First-principles data

BLYP predicts that post-perovskite CaPtO₃ has an a-axis lattice constant of 3.219 Å, a lattice parameter b of 10.133 Å and a c of 7.500 Å. In experiments on it, a = 3.126, b = 9.92, c = 7.351 Å (diffraction, on the paper's own axes).

r2SCAN+D3 gives orthorhombic LaGaO₃ (space group Pnma, #62) an a-axis lattice constant of 5.481 Å, a lattice parameter b of 7.754 Å and a c of 5.510 Å. In the lab, LaGaO3 (Pnma) shows a = 5.49, b = 7.771, c = 5.523 Å (diffraction, on the paper's own axes).

PBE0 predicts that chalcopyrite AgFeSe2 (space group I-42d) has an a-axis lattice constant of 5.967 Å and a c of 11.063 Å.

optB88-vdW gives ThSi2 (space group P6/mmm) an a-axis lattice constant of 4.151 Å and a c of 4.170 Å. In experiments on it, a = 4.136, c = 4.126 Å (X-ray diffraction).

PBE0 predicts that orthorhombic perovskite AgNbO₃ (space group Pbcm, #57) has an a-axis lattice constant of 5.582 Å, a lattice parameter b of 5.650 Å and a c of 15.543 Å. In experiments on it, a = 5.547, b = 5.604, c = 15.642 Å (polycrystal, 295 K, on the paper's own axes).

HSEsol gives Ag2PdO2 (space group Immm) an a-axis lattice constant of 2.982 Å, a lattice parameter b of 4.470 Å and a c of 9.973 Å. When Ag2PdO2 (Immm) is measured, a = 3.008, b = 4.555, c = 9.898 Å (diffraction, on the paper's own axes).

DFT (PBE) gives c-Hf₃N₄ an a-axis lattice constant of 6.736 Å. Experiment gives it a = 6.702 Å (powder).

r2SCAN0 gives rock-salt BaO an a-axis lattice constant of 5.521 Å. Experiment gives BaO (Fm-3m) a = 5.53 Å (rock salt).

hybrid DFT (HSE06) gives Fe₂VSn (space group Fm3̄m, #225) an a-axis lattice constant of 6.109 Å. As measured, it has a = 5.959 Å (diffraction).

r2SCANh predicts that KAg2SbS4 (space group I-42m) has an a-axis lattice constant of 6.862 Å and a c of 8.630 Å. When KAg2SbS4 (I-42m) is measured, a = 6.886, c = 8.438 Å (diffraction).

RPBE gives SrAl₂O₄ (space group P2₁, #4) an a-axis lattice constant of 5.258 Å, a lattice parameter b of 9.027 Å, a c of 8.654 Å and an angle β between lattice vectors a and c of 93.52 deg. Measurements on it find a = 8.444, b = 8.822, c = 5.16 Å (298 K, powder diffraction, on the paper's own axes).

PBE0 predicts that Zr₃Al (space group Pm3̄m, #221) has an a-axis lattice constant of 4.366 Å. As measured, it has a = 4.37 Å (L1_2).

r2SCAN0 predicts that CrF₂ (space group P2₁/c, #14) has an a-axis lattice constant of 3.530 Å, a lattice parameter b of 4.685 Å, a c of 5.523 Å and an angle β between lattice vectors a and c of 122.42 deg. When it is measured, a = 3.505 Å (diffraction cell quoted from ICSD 31827, on the paper's own axes).

DFT (PBEsol) predicts that B1 CsH has an a-axis lattice constant of 6.247 Å. In experiments on CsH (Fm-3m), a = 6.38 Å (NaCl type (B1)).

rev-vdW-DF2 predicts that Tl4PbTe3 (space group I4/mcm) has an a-axis lattice constant of 8.898 Å and a c of 13.236 Å. Experimentally, Tl4PbTe3 (I4/mcm) has a = 8.856 Å (tetragonal).

PBE0 predicts that CsSmGeSe₄ (space group P2₁2₁2₁, #19) has an a-axis lattice constant of 6.836 Å, a lattice parameter b of 7.133 Å and a c of 18.684 Å. In experiments on it, a = 6.707, b = 7.067, c = 18.334 Å (298 K, diffraction, on the paper's own axes).